TlScSiS4 (space group C2/m) | DFT (r2SCAN) | cell volume per atom 25.3 Å3/atom
Al2PI2Br (space group I-4) | PBE0 | computed band gap 3.67 eV
TlHfO(AsO4) (space group P21/c) | DFT (r2SCAN) | magnetization M 0.00 μ_B/atom
chalcopyrite BeSiN2, Cu interstitial | the study of a defect (r²SCAN, against HSE06's band edges) | formation energy of the defect with the Fermi level at mid-gap, under growth conditions that favour it 4.64 eV | copper interstitial defect formation energy relative to the pure element, with the Fermi level at midgap 4.64 eV
Sb9Te4 (space group R-3m) | r²SCAN+D4 | cell volume per atom 31.4 Å3/atom
CaPd2Ga2 (space group Fddd) | DFT (r2SCAN) | ΔE_f -0.73 eV atom⁻¹
W2Tc6ZnSi15 (space group I4mm) | DFT (r2SCAN) | bulk modulus B_0 223 GPa
RuOsTe4 (space group P212121) | r²SCAN+rVV10 | crystal density 9.87 g cm⁻³ | energy above the convex hull of competing phases 12 meV atom⁻¹ | cohesive energy 4.49 eV atom⁻¹
Li7TlCo8C32O32 (space group R3m) | DFT (r2SCAN) | ΔE_f -0.82 eV atom⁻¹
Bi15CuTi15MoO56 (space group P1) | DFT (r2SCAN) | cell volume per atom 12.9 Å3/atom
ZnAs2O4(100) slab (space group P42/mbc) | DFT (r2SCAN) | surface energy γ 0.34 J/m^2
InI (space group Fm-3m) | hybrid DFT (HSE06) | computed band gap 1.86 eV
CeCu4Ag(111) slab (space group F-43m) | DFT (r2SCAN) (remark: on the Cu side of (111), C next to Ce, H to Cu) | dissociative chemisorption energy of CH4 with fragments on neighbouring sites at the r²SCAN level 0.43 eV
lead-tin yellow type I (Pb2SnO4) (space group P42/mbc) | hybrid DFT (HSE06) | computed smallest direct band-gap energy E_g,dir 3.31 eV
TlIn16Se7S16(100) slab (space group Pmm2) | DFT (r2SCAN) (remark: perhaps lowered by a distortion) | surface energy γ 0.42 J/m^2
Pb6La2HfSn2Te13 (space group P-1), neutral Pb vacancy | r²SCAN+rVV10 | change in total cell magnetization due to one vacancy 0.00 μB
K2BaMo2O8 (space group R-3m) | DFT (r2SCAN) | ΔE_f -2.51 eV atom⁻¹
olivine-type Ca2SiS4(011) slab | DFT (r2SCAN) | surface energy γ 0.63 J/m^2
Sc5Th2Zr3C3N7 (space group Cm) | DFT (r2SCAN) | cell volume per atom 13.4 Å3/atom
SrEr2Te4 (space group Pnma) | r²SCAN+rVV10 | crystal density 6.64 g cm⁻³ | energy above the convex hull of competing phases -5 meV atom⁻¹
HgW2Se2S2 (space group P-3m1) | hybrid DFT (HSE06) | computed smallest direct band-gap energy E_g,dir 0.95 eV | computed band-gap energy (incl. SOC) 0.52 eV
FeSi22O44(PO4) (space group P1) | DFT (r2SCAN) | cell volume per atom 12.7 Å3/atom
ilmenite KSbO3 | PBE0 | cell volume per atom 15.4 Å3/atom [measured: volume = 15.11 Å³/atom (diffraction)]
Au2GaAlO4 (space group P-3m1) | hybrid DFT (HSE06) | computed smallest direct band-gap energy E_g,dir 2.66 eV | computed band-gap energy (incl. SOC) 1.29 eV
Pt6Pb2Si (space group P-62m) | DFT (r2SCAN) | crystal density 16.94 g cm⁻³ | energy above the convex hull of competing phases 172 meV atom⁻¹ | cohesive energy 5.17 eV atom⁻¹ | electronic DOS g(E_F) 0.23 per eV per atom
CsGaGe4Se10 (space group I-4) | evGW0 from r²SCAN | lowest direct quasiparticle bandgap at the evGW₀ level 3.86 eV
Y5Si3N9 (space group Cmce) | DFT (r2SCAN) | computed band gap 2.35 eV
LaNi2P2 (space group I4/mmm) | DFT (r2SCAN) | cell volume per atom 15.4 Å3/atom [measured: volume = 15.47 Å³/atom (diffraction)]
Li4Sc3Zr7Ir8Cu3Sn6Sb4 (space group Cm) | DFT (r2SCAN) | energy above the convex hull of competing phases 37 meV atom⁻¹ | cohesive energy 5.31 eV atom⁻¹
Ag2BiBr2F3 (space group P-1) | hybrid DFT (HSE06) | magnetization M 0.00 μ_B/atom
In3Te2 (space group P-3m1) | r²SCAN+rVV10 | bulk modulus B_0 28 GPa
wurtzite BeTe, H interstitial | the study of a defect in DD-RSH-CAM (with r²SCAN+rVV10's lattice and size correction) | DD-RSH-CAM donor ionization energy 2.33 eV | DD-RSH-CAM acceptor ionisation energy of the defect, measured from the valence band edge 0.80 eV | DD-RSH-CAM depth of the defect's deepest level from the nearer band edge 0.80 eV | formation energy of interstitial H⁺ with the Fermi level at the valence band maximum (DD-RSH-CAM, H2 gas reference) 1.64 eV